- BaAgSb (space group P6₃/mmc, no. 194): HSE06 theoretical energy gap 0.50 eV
- BiPtI (space group P3̄m1, no. 164): HSE06 theoretical energy gap 0.00 eV
- NaBiCl₆ (space group R3̄, no. 148): DD-RSH-CAM with spin-orbit coupling theoretical energy gap 2.81 eV
- LaCuC (space group C2/m): r2SCAN+rVV10 theoretical energy gap 0.00 eV
- PdCdSb (space group F4̄3m, no. 216): PBE theoretical energy gap 0.00 eV
- LiSr2IO6 (space group C2/m): HSE06 theoretical energy gap 4.69 eV
- PrCo₂B₂ (space group I4/mmm, no. 139): r2SCAN (remark: 4f levels left out) theoretical energy gap 0.00 eV
- Ag₂ZnCl₄ (space group Fddd, no. 70): r2SCAN+D4 theoretical energy gap 2.55 eV
- SrBiO₂Cl (space group Cmcm, no. 63): HSE06 theoretical energy gap 4.51 eV; vs measured: band gap 3.5 eV (powder)
- PtTe4 (space group C2/m): r2SCAN+D4 theoretical energy gap 0.00 eV
- NaLuO₂ (space group R3̄m, no. 166): GW (G0W0 from r2SCAN) theoretical energy gap 6.45 eV
- zinc-blende AlP (space group F4̄3m, no. 216): HSE06+D3 theoretical energy gap 2.22 eV; vs measured: band gap 2.5 eV (0 K)
- Bi(IO₃)₂Cl (space group C2, no. 5): vdW-DF3-opt2 theoretical energy gap 2.52 eV
- Pb₂TeO₅ (space group C2/c, no. 15): r2SCAN+rVV10 theoretical energy gap 2.66 eV
- Co₂Ni₃Zn₄ (space group P2/m, no. 10): r2SCAN theoretical energy gap 0.00 eV
- KTh₂Si₆ (space group P3̄m1, no. 164): PBE theoretical energy gap 0.00 eV